Task: estimate the r2SCAN+rVV10 result for ZnCs2Po2 (No. 72).
Answer: formation energy per atom -0.9 eV per atom

Task: estimate the r2SCAN+rVV10 result for La12Co5Ir (C2/m).
Answer: formation energy per atom 0.0 eV per atom

Q: What does r2SCAN+rVV10 give for Tl2NaSbBr6 (No. 14)?
A: The formation energy per atom is -1.0 eV per atom.

Task: estimate the r2SCAN result for AlAg3La3 (No. 12).
Answer: formation energy per atom -0.3 eV per atom

Task: estimate the r2SCAN result for SnAg3 (No. 139).
Answer: formation energy per atom 0.0 eV per atom
In the lab, SnAg3 (Pmmn) shows a formation enthalpy of -18.76 kJ/mol (298.15 K, solid-state EMF at 327-427 K).

Q: What does r2SCAN give for MgAu2Al2 (Pmmn)?
A: The formation energy per atom is -0.5 eV per atom.

Task: estimate the r2SCAN result for In8AuLa2 (No. 123).
Answer: formation energy per atom -0.5 eV per atom

Q: What does r2SCAN give for Zr4CoSn (P4/mcc)?
A: The formation energy per atom is -0.3 eV per atom.